HSE06@PBE predicts that the (11-20) surface of Ga2AlP3 in P3m1 (7.8 Å film) has a VBM depth below vacuum of 5.98 eV. HSE06@PBE predicts that a (010) slab of In2GaAlN4 in No. 8 (6.7 Å film) has a VBM depth below vacuum of 6.22 eV. PBEsol gives a (10-10) slab of wurtzite ZnO in No. 186 (5.6 Å film) a VBM depth below vacuum of 5.90 eV. When the (10-10) surface of ZnO (P63mc) is measured, the ionisation energy is 7.82 eV ((10-10) face). r2SCAN+rVV10 gives a 2D sheet of GeSb2Se2Te2 in No. 160 (1 layer) (remark: doubtful) a VBM depth below vacuum of 5.03 eV. optB88-vdW gives a (010) slab of ordered GeS0.5Te0.5 in No. 8 (8.1 Å film) a VBM depth below vacuum of 5.18 eV. r²SCAN predicts that a 2D sheet of GeBiSbTe4 in No. 160 (2 layers) (remark: doubtful) has a VBM depth below vacuum of 5.28 eV. LDA predicts that a sheet of InGaS2 in R3m (2 layers) (remark: doubtful) has a VBM depth below vacuum of 5.66 eV. revPBE gives a (001) slab of ordered Ge0.25Si0.75 in No. 10 (6.7 Å film, hydrogen-capped) a VBM depth below vacuum of 4.61 eV. PBEsol predicts that a (001) slab of YNbO4 in No. 4 (15.8 Å film) has a VBM depth below vacuum of 3.57 eV. PBE predicts that a (11-20) slab of MgBeO2 in No. 156 (7.5 Å film) has a VBM depth below vacuum of 5.30 eV. HSE06@PBE gives a (10-10) slab of InGaAl2O6 in No. 164 (5.5 Å film) a VBM depth below vacuum of 7.57 eV. LDA gives a 2D sheet of epsilon-InSe (1 layer) a VBM depth below vacuum of 6.23 eV. PBEsol predicts that the (001) surface of galena (PbS) in Fm-3m (8.8 Å film) has a VBM depth below vacuum of 4.41 eV. When PbS (Fm-3m) is measured, the ionisation energy is 5 eV (photoemission threshold). PBEsol predicts that a sheet of MgP2SnS6 has a VBM depth below vacuum of 5.65 eV. PBE+D3(BJ) predicts that a sheet of MnBi2Se2Te2 in R3m (2 layers) (remark: doubtful) has a VBM depth below vacuum of 5.20 eV. LDA gives a 2D sheet of AsPS3 in No. 14 (4 layers) a VBM depth below vacuum of 5.53 eV.